Simulation summary

| compound | space group | system | method | remark | average volume per atom [Å³/atom] | experiment |
|---|---|---|---|---|---|---|
| Pb2Ga2O5 | Ima2 | - | TM | - | 13.7 | - |
| monoclinic Ca₂ScSe₃ | No. 12 | - | r2SCAN-L | - | 23.6 | - |
| monoclinic Cd₃Zn₂Se₄Te | No. 8 | at 2 GPa | HSE | - | 26.7 | - |
| tetragonal CdIn₂GeAs₄ | No. 121 | - | SG4 | - | 26.5 | - |
| NbVO5 | Pmn21 | - | GGA-PBEsol | - | 13.0 | - |
| monoclinic CsRbOsO₂F₄ | No. 8 | - | SOGGA11 | - | 24.5 | - |
| Sn6SiC | P3m1 | -0.75% biaxial strain in the (0001) plane | BEEF-vdW | - | 29.6 | - |
| glaserite-type Cs₃NaMo₂O₈ | - | - | PET-OMAD-S (machine-learned potential) | - | 20.0 | - |
| GeS2 | P42/mnm | - | HSE | - | 20.2 | GeS2 (I-42d): volume = 22.88 Å³/atom (diffraction) |
| Li4Sr3Ge2N6 | C2/m | - | GGA-PBEsol | - | 12.7 | volume = 12.94 Å³/atom (diffraction) |
| Ba3PdO4 | I4/mmm | - | r2SCAN+rVV10 | - | 17.8 | - |
| spinel magnesium orthogermanate | - | +1% biaxial strain in the (001) plane | rigid-ion Morse (force field) | - | 10.5 | unstrained Mg2GeO4 (Fd-3m): volume = 10.01 Å³/atom (diffraction) |
| tetragonal YRuIn₅ | No. 123 | - | MS1 | - | 22.7 | - |
| Hf2Zr3N4 | P-3m1 | - | r2SCAN+SOC | - | 13.2 | - |
| SrHgAsH | P3m1 | - | GGA-PBEsol | - | 20.6 | - |
| tetragonal Cu₂CoSiS₄ | No. 121 | - | GGA-PBEsol | not the ground state | 16.9 | volume = 17.87 Å³/atom (diffraction) |
| FeGa2Si | P63/mmc | -1.2% biaxial strain in the (0001) plane | HISS | - | 12.7 | - |
| orthorhombic Y₂Au₂Te | No. 38 | - | r²SCAN | - | 26.7 | - |
| hexagonal Ca₃ZnAl₃Ge₂ | No. 189 | - | r²SCAN | - | 20.8 | - |
| AgScSe2 | I-42d | - | HSE | - | 28.0 | - |
| rhombohedral KLi₂As | No. 166 | - | HSE | - | 23.6 | - |
| AlGa3Se8 | P1 | - | HSE06+D3(BJ) | - | 24.2 | - |
| orthorhombic MgZn₂Te₃ | No. 44 | - | GAM | - | 32.8 | - |
| MgHfCoGa | F-43m | - | LDA | - | 15.0 | - |
| NbTa3 | Immm | at 8 GPa | MS0 | - | 16.9 | - |
| tetragonal Ge₃Si₂C | No. 119 | at 10 GPa | LDA | - | 16.3 | - |
| tetragonal Li₂SrTiO₄ | No. 121 | - | BEEF-vdW | - | 12.5 | - |
| Li2Cd2PAs | R3m | - | SevenNet-l3i5 (machine-learned potential) | - | 20.3 | - |
| tetragonal Mg₄Pd₃In | No. 123 | - | PET-OMAD-S (machine-learned potential) | doubtful: it relaxed to a cell whose proportions differ from the given one's by over 8% | 16.9 | - |
| AlIn2P3 | P6322 | - | HSE | - | 19.3 | - |
| AlB2-type titanium diboride | No. 191 | - | r²SCAN | - | 8.5 | volume = 8.59 Å³/atom (diffraction) |
| YV2Ga2 | I4/mmm | at 10 GPa | HSE | - | 16.1 | - |